WOF4 (space group P-1); B3LYP (remark: it relaxed far from the starting structure); calculated band gap Eg 6.77 eV
Hg3AsS4Cl (space group P63mc); r²SCAN0; calculated band gap Eg 3.25 eV [experiment: band gap 2.41 eV (optical absorption)]
CsH2PO4 (space group P2_1/m); r²SCAN+D3; calculated band gap Eg 6.10 eV
V4O7 (space group P-1); vdW-DF2; volume per atom 10.7 Å^3/atom [experiment: volume 9.82 Å³/atom (diffraction)]
Nd3Ni13B2 (space group P6/mmm); vdW-DF2 (remark: 4f moments left out); Ni spin moment 0.26 Bohr magnetons
corundum-type V2O3 (space group R-3c); rev-vdW-DF2; cell length a 4.851 Å; c 14.236 Å [experiment: a = 4.949 Å (corundum)]
AuGa2 (space group Fm-3m); rVV10; volume per atom 20.9 Å^3/atom [experiment: volume 18.57 Å³/atom (diffraction)]
pseudobrookite-type MgTi2O5; HSEsol; calculated band gap Eg 4.53 eV [experiment: band gap 3.6 eV (298 K)]
C15 GdFe2 (space group Fd-3m); r²SCAN+rVV10; Gd spin moment 7.61 Bohr magnetons; Fe spin moment 2.62 Bohr magnetons
Ba3V4O13 (space group C2/c); RPBE (remark: it relaxed far from the starting structure); cell length a 15.845 Å; unit-cell parameter b 9.451 Å; c 10.540 Å; angle between the a and c axes 108.35 ° [experiment: a = 16.107, b = 8.949, c = 10.171 Å (powder XRD, on the paper's own axes)]
Na2SO3 (space group P-3); vdW-DF2; calculated band gap Eg 4.83 eV
Cs3Sb2I9 (space group P-3m1), on the r2SCAN+rVV10 structure; GLLB-SC; calculated smallest direct gap 2.26 eV
rocksalt RbCl; r²SCAN+rVV10; zone-center TO phonon frequency 127 cm^-1 [experiment: zone-centre TO phonon 118 cm⁻¹ (single crystal, far-infrared absorption)]
Mg2Pb (space group Fm-3m); HSE06 hybrid DFT; calculated smallest direct gap 0.61 eV
Li2PbGeS4 (space group I-42m); r²SCANh; calculated smallest direct gap 3.22 eV
chalcopyrite CdSnAs2 (space group I-42d); vdW-DF3-opt2; volume per atom 28.6 Å^3/atom
B33 ZrPd; PBE0; cell length a 3.319 Å; unit-cell parameter b 10.464 Å; c 4.353 Å
orthorhombic PdSe2 (space group Pbca); revPBE (remark: it relaxed far from the starting structure; the highest of several in any direction); LO phonon frequency at Γ 241 cm^-1
NaCl-type CeN; DFT (PBE); magnetic moment 0.16 μ_B/atom
tetragonal Mo5Si3 (space group I4/mcm); rev-vdW-DF2; cell length a 9.661 Å; c 4.901 Å [experiment: a = 9.648, c = 4.903 Å (tetragonal D8m (W5Si3 type), 300 K, powder XRD refinement)]
BiMn2O5 (space group Pbam); BLYP; volume per atom 12.2 Å^3/atom [experiment: volume 11.59 Å³/atom (diffraction)]
Cr7C3 (space group Pnma); DFT (PBEsol); Cr spin moment 0.00 Bohr magnetons
V2CAs MAX phase; AM05; cell length a 3.062 Å; c 11.299 Å [experiment: a = 3.11, c = 11.3 Å (MAX phase)]
η′-Cu6Sn5; AM05; ΔHf -0.05 eV atom⁻¹ [experiment: formation enthalpy -77.4 kJ/mol (η', 298 K)]
Nb5Ga3 (space group I4/mcm); HSE06+D3; ΔHf -0.48 eV atom⁻¹ [experiment: formation enthalpy -212 kJ/mol (powder, high-temperature direct synthesis calorimetry)]
Os2Si3 (space group Pbcn); vdW-DF-cx; calculated band gap Eg 0.82 eV [experiment: band gap 2.3 eV (Ru2Si3 type, orthorhombic, 300 K, direct)]
C14 ZrAl2 (space group P63/mmc); revPBE+D3; ΔHf -0.58 eV atom⁻¹ [experiment: formation enthalpy -40.8 kcal/mol (298 K)]
GaV4S8 (space group F-43m); revPBE; calculated band gap Eg 0.00 eV [experiment: band gap 0.26 eV (cubic lacunar spinel, single crystal, 300 K, infrared reflectivity)]
alpha-GeTe (space group R3m); DFT (PBEsol); volume per atom 26.2 Å^3/atom [experiment: GeTe (Fm-3m): volume 27.27 Å³/atom (diffraction)]
Cs2HgSn3Se8 (space group P212121), on the r2SCAN+rVV10 structure; HSE06 with spin-orbit coupling; calculated band gap Eg 1.79 eV [experiment: band gap 1.96 eV (orthorhombic)]
AuTeI (space group P2_1/c); DFT-LDA; volume per atom 30.6 Å^3/atom [experiment: volume 32.36 Å³/atom (diffraction)]
β-SrCN2 (space group R-3m); PBE+D3; calculated smallest direct gap 4.25 eV